crystal; space group; case; theory; remark; result; experiment
tetragonal FeCo2Mg4; I4/mmm; -; BEEF-vdW; -; net magnetic moment 0.6 μB/atom; -
cubic Ba2TiPtO6; Fm-3m; -; r2SCAN; doubtful; hole mass (harmonic mean over directions) 2.033 m_e; -
In2GaP3; P3m1; -0.75% biaxial strain in the (0001) plane; PET-OMat-S (machine-learned potential); -; volume 24 Å³/atom; -
hexagonal ordered Si0.5Ge0.5; P63mc; -; Tersoff (force field); without LO-TO splitting; highest zone-center phonon frequency 447 cm-1; Si0.5Ge0.5 (diamond-type random alloy, Fd-3m): highest zone-centre phonon 490 cm⁻¹ (film, 300 K, Raman scattering)